First-principles data

[RPBE] rhombohedral PbSnNi3S2 in R-3m: formation enthalpy = -0.26 eV atom⁻¹
[DFT-PBE] zinc-blende GaN in F-43m (remark: doubtful: it includes the strain energy of another functional's geometry): formation enthalpy = -0.57 eV atom⁻¹ [expt.: GaN (P63mc): formation enthalpy = -160 kJ/mol (298 K, thermochemical tables)]
[MACE-MPA-0 (machine-learned potential)] Ga6Te2Se3S, two-dimensional (2D) nanosheet: formation enthalpy = -0.54 eV atom⁻¹
[DFT-PBE] orthorhombic bismuth(III) selenide in Pnma: formation enthalpy = -0.36 eV atom⁻¹ [expt.: Bi2Se3 (R-3m): formation enthalpy = -140.2 kJ/mol]
[DFT-PBE] orthorhombic Al5GaSb2As4 in Pmm2: formation enthalpy = -0.35 eV atom⁻¹
[DFT-r2SCAN] orthorhombic Ta3ZrSi2Ge2 in Fmmm (remark: doubtful: it includes the strain energy of another functional's geometry): formation enthalpy = -0.22 eV atom⁻¹
[DFT (LDA)] monoclinic H8AsPF2 in Cm (remark: doubtful: it includes the strain energy of another functional's geometry): formation enthalpy = -0.59 eV atom⁻¹
[DFT-PBE] monoclinic Al4Ni3 in C2/m: formation enthalpy = -0.41 eV atom⁻¹
[DFT-r2SCAN] cubic TeSe3 in Im-3m: formation enthalpy = 0.21 eV atom⁻¹
[SevenNet-0 (machine-learned potential)] Au3Cd2 in C2/m: formation enthalpy = -0.17 eV atom⁻¹
[PBE+D3(BJ)] orthorhombic ZnCdSiO4 in Imma (remark: doubtful: it includes the strain energy of another functional's geometry): formation enthalpy = -1.83 eV atom⁻¹
[PET-OMAD-S (machine-learned potential)] monoclinic GeSi3C3Sn in Cm: formation enthalpy = 0.27 eV atom⁻¹
[PET-OMat-S+D3(BJ) (machine-learned potential)] InBiSb6Te12 in Pm: formation enthalpy = -0.16 eV atom⁻¹
[DFT-PBEsol] hexagonal Mo2W2TaN5 in P-6m2 (remark: doubtful: it includes the strain energy of another functional's geometry): formation enthalpy = -0.56 eV atom⁻¹
[DFT-PBE] 6H-ZnS in P63mc: formation enthalpy = -0.82 eV atom⁻¹ [expt.: ZnS (sphalerite, F-43m): formation enthalpy = -201 kJ/mol, or -1.04 eV/atom (298 K)]
[DFT-PBEsol] hexagonal Hg2Th in P6_3/mmc: formation enthalpy = -0.39 eV atom⁻¹
[PET-OMAD-S (machine-learned potential)] hexagonal WHfN2 in P-6m2: formation enthalpy = -1.06 eV atom⁻¹
[DFT-PBEsol] orthorhombic InPt2As in Pmn2_1: formation enthalpy = -0.39 eV atom⁻¹
[DFT (LDA)] ZrSnSe4 in P2/m: formation enthalpy = -0.83 eV atom⁻¹
[PBE+D3(BJ)] trigonal MoSTe in P-3m1: formation enthalpy = -0.59 eV atom⁻¹
[DFT-PBEsol] tetragonal ordered Ta0.5Nb0.5Se4 in P422: formation enthalpy = -0.57 eV atom⁻¹
[r²SCAN+D3(BJ)] ZrSn2S3Se3 in Cm: formation enthalpy = -0.87 eV atom⁻¹
[DFT-PBE] rhombohedral AgAu in R-3m: formation enthalpy = -0.05 eV atom⁻¹ [expt.: Ag0.5Au0.5 (alloy, Fm-3m): formation enthalpy = -0.95 kcal/mol (solid solution)]
[DFT-PBEsol] Mg2Cd2ZnHg3Te8 in Cm: formation enthalpy = -0.36 eV atom⁻¹
[DFT-PBEsol] tetragonal ZrHfGe2O8 in I-4 (remark: doubtful: it includes the strain energy of another functional's geometry): formation enthalpy = -2.71 eV atom⁻¹
[MACE-MPA-0 (machine-learned potential)] monoclinic SnGeBiSb3Te8 in Pm: formation enthalpy = -0.07 eV atom⁻¹
[r²SCAN+D3(BJ)] Na2CO3 in C2/m (remark: doubtful: it includes the strain energy of another functional's geometry): formation enthalpy = -1.91 eV atom⁻¹ [expt.: formation enthalpy = -1131 kJ/mol (298 K)]
[MS2] rhombohedral InScO3 in R32 (remark: doubtful: it includes the strain energy of another functional's geometry): formation enthalpy = -2.71 eV atom⁻¹
[r²SCAN+D3(BJ)] monoclinic AlGaIn3Sb5 in Pm (remark: doubtful: it includes the strain energy of another functional's geometry): formation enthalpy = -0.19 eV atom⁻¹
[PET-MAD-S 1.6 (machine-learned potential)] Ag4BrCl3 in P-43m: formation enthalpy = -0.57 eV atom⁻¹
[DFT (LDA)] monoclinic Au2LiCsS2 in C2/m (remark: doubtful: it includes the strain energy of another functional's geometry): formation enthalpy = -0.67 eV atom⁻¹
[DFT-r2SCAN] orthorhombic CeTh2O6 in Immm: formation enthalpy = -4.03 eV atom⁻¹